hexagonal Si2W; PET-MAD-S 1.6 (machine-learned potential); V/N 13.3 Å3/atom; vs observed: Si2W (I4/mmm): volume = 13.48 Å³/atom (diffraction)
O5Ta2 (space group Cm), uniaxial strain ε = -0.8% along [001]; DFT-PBE; energy difference ΔE with respect to the unstrained lattice 0.802 meV/atom; applied uniaxial stress (σ > 0 for tension) -2.193 GPa
N4PSc5 (space group C2/m); DFT-PBE; V/N 13.0 Å3/atom
IrO2 (space group P42/mnm), -1.5% (001) biaxial strain; vdW-DF-C09; average DOS within approximately ±0.2 eV of the Fermi level 0.456 states/eV per atom; energy difference ΔE with respect to the unstrained lattice 7.356 meV/atom; half-trace of the in-plane stress tensor (compression negative) -7.734 GPa
CCrP (space group R-3m), under 2 GPa pressure; rev-vdW-DF2; V/N 10.6 Å3/atom
ordered W0.5Mo0.5 (space group Imma), starting from the C2/m structure; PET-MAD-S 1.6 (machine-learned potential); V/N 15.9 Å3/atom
Au4C2F3N3 (space group P-62m); vdW-DF2 (remark: doubtful); average DOS within approximately ±0.4 eV of the Fermi level 0.569 states/eV per atom
Pt4S4SeTe3 (space group R3m); DFT-PBEsol; V/N 24.0 Å3/atom
ClPZr (space group P3m1), +1.2% (0001) biaxial strain; DFT (LDA); energy difference ΔE with respect to the unstrained lattice 2.552 meV/atom; half-trace of the in-plane stress tensor (compression negative) 1.517 GPa
Ta3Nb5N8 (space group P3m1); MACE-MPA-0 (machine-learned potential); enthalpy of formation -1.09 eV/atom
ordered Ga0.75Al0.25P (space group Amm2), -1.5% (001) biaxial strain; GLLB-SC; theoretical direct band gap 2.645 eV
SSe2Te3Zn6 (space group P3m1); B3LYP; theoretical electronic band gap 1.66 eV